Simulation summary

compound, symmetry, case, observed, method, remark, result
orthorhombic PdPtGe2, "Pmn21, #31", "(100) surface, 7.4 Å slab", -, GGA-PBE, -, N(E) within ~0.4 eV of E_F 0.472 states/eV per atom
delafossite copper scandium oxide, "R-3m, #166", "neutral H in an interstitial position (H_i), supercell of 28 atoms", "undoped CuScO2 (3-layer polytype, R-3m): optical gap = 3.88 eV (powder, UV-vis absorption spectra)", HSE06, doubtful, calculated largest energy gap near the Fermi level 1.477 eV
epsilon-FeSi-type nickel monosilicide, -, "(001) surface, 4.5 Å slab", -, optB86b-vdW, doubtful: it includes the strain energy of another functional's geometry, surface energy per unit area 1.25 J/m^2
Nb2CAs MAX phase, P63/mmc, "neutral As-on-C antisite, 32-atom cell", -, vdW-DF-C09, -, N(E) within ~0.4 eV of E_F 0.367 states/eV per atom
phase V anhydrous sodium sulfate, -, "neutral S monovacancy (V_S), supercell size: 28 atoms, reference: pure elements", -, GGA-PBE, -, formation energy 13.44 eV
HfTiSi4, Amm2, "(010) surface, 3.6 Å film", -, GGA-PBE, -, workfunction 4.53 eV
A15 AlMo3, -, -, -, SCAN, -, N(E) within ~0.4 eV of E_F 0.404 states/eV per atom
orthorhombic Sn2HfSiO8, "Pmmm, #47", -, -, MACE-MPA-0 (machine-learned potential), -, K_0 201 GPa
GeSiO4, Cmmm, "(010) surface, 12.3 Å film", -, GGA-PBEsol, -, average nearest-neighbor distance 1.805 Å; vertical distance between the film's topmost and bottommost nuclei 11.65 Å; minimum nearest-neighbour distance 1.708 Å
monoclinic GaInS3, "Cm, #8", "(010) surface, 5.8 Å slab", -, GGA-PBE, -, electron affinity (EA) 4.34 eV
α-cristobalite silicon dioxide, -, "neutral H in an interstitial position (H_i), supercell of 24 atoms", -, PBEsol+D3(BJ), -, total spin moment m_s of the cell 1 μB; largest single-site spin moment (m_max) 0.365 μB
tetragonal FeNi, "P4/nmm, #129", "(110) surface, 3.5 Å slab", -, GGA-PBE, -, workfunction 4.54 eV
monoclinic PtSn2S2Se4, "Cm, #8", "nanosheet, 2 layers thick", -, PBE+D3(BJ), doubtful, E_vac − E_VBM 5.66 eV
AlB2-type scandium diboride, "P6/mmm, #191", "(11-20) surface, 9.4 Å slab", -, AM05, doubtful, N(E) within ~0.2 eV of E_F 0.433 states/eV per atom
cubic argentous oxide, "Pn-3m, #224", "(111) surface, 8.1 Å slab", bulk Ag2O (Pn-3m): band gap = 1.4 eV, GGA-PBEsol, -, calculated E_g (direct) 0.593 eV
ilmenite-type nickel titanium oxide, -, -, "formation enthalpy = -2.492 eV/atom (298 K, Kubaschewski's thermochemical tables)", GGA-PBE, -, ΔH_f -2.10 eV per atom